| Crystal | Space group | Functional | Remark | Result | observed |
|---|---|---|---|---|---|
| ZrGeTeSe₃ | Cmc2₁ | HSE06 | - | theoretical lowest direct bandgap 1.00 eV; theoretical SOC-corrected band gap 0.86 eV; theoretical min. direct gap (incl. SOC) 0.96 eV | - |
| RbReCl₆ | C2/c | HSE06 | - | theoretical lowest direct bandgap 0.99 eV | - |
| K₂PO₃F | Pnma | r²SCAN | - | theoretical lowest direct bandgap 5.34 eV | - |
| TbCoH₄ | Cmcm | HSE06 | 4f levels left out | theoretical lowest direct bandgap 1.56 eV | - |
| Sr5O4 | I4/m | HSE06 | - | theoretical lowest direct bandgap 1.46 eV; theoretical SOC-corrected band gap 0.56 eV | - |
| Rb₃CuSi₄ | Pmmn | HSE06 | - | theoretical lowest direct bandgap 1.76 eV; theoretical SOC-corrected band gap 1.61 eV | - |
| Ag₂Zn(SCN)₄ | C2/c | HSE06 | - | theoretical lowest direct bandgap 4.32 eV; theoretical SOC-corrected band gap 4.25 eV | - |
| CsBaCuF₆ | C2/m | r²SCAN | - | theoretical lowest direct bandgap 1.17 eV | - |
| TlBaClF4 | C2/m | HSE06 | - | theoretical lowest direct bandgap 4.50 eV; theoretical SOC-corrected band gap 4.51 eV; theoretical min. direct gap (incl. SOC) 4.51 eV | - |
| Ca₂Ag₃TaO₆ | C2/m | HSE06 | - | theoretical lowest direct bandgap 3.26 eV; theoretical SOC-corrected band gap 3.21 eV; theoretical min. direct gap (incl. SOC) 3.24 eV | - |
| CaMoF5 | C2/c | HSE06 | - | theoretical lowest direct bandgap 3.80 eV | - |
| C2H8Br2N2Zn | Ima2 | HSE06 | - | theoretical lowest direct bandgap 5.57 eV; theoretical SOC-corrected band gap 5.50 eV | - |
| Ba2BiTaO6 | R-3 | GW (G0W0 from r²SCAN) | - | theoretical lowest direct bandgap 4.02 eV; spectral weight of the quasiparticle peak at the VBM 0.78; quasiparticle weight at the conduction band minimum 0.81; theoretical SOC-corrected band gap 3.39 eV; theoretical min. direct gap (incl. SOC) 3.44 eV | Ba2BiTaO6 (R-3): band gap 3.2 eV (film, 40 nm, optical absorption) |
| RbScSiO₄ | P2₁/m | HSE06 | - | theoretical lowest direct bandgap 6.19 eV; theoretical SOC-corrected band gap 6.16 eV | - |
| Sc₂SnS₄ | Cmcm | HSE06 | - | theoretical lowest direct bandgap 1.82 eV; theoretical SOC-corrected band gap 1.21 eV; theoretical min. direct gap (incl. SOC) 1.81 eV | - |
| hexagonal YInO₃ | P6₃cm | GW (G0W0 from r²SCAN) | - | theoretical lowest direct bandgap 4.34 eV; spectral weight of the quasiparticle peak at the VBM 0.76; quasiparticle weight at the conduction band minimum 0.83; theoretical SOC-corrected band gap 4.00 eV; theoretical min. direct gap (incl. SOC) 4.32 eV | band gap 3.8 eV (powder, diffuse reflectance edge) |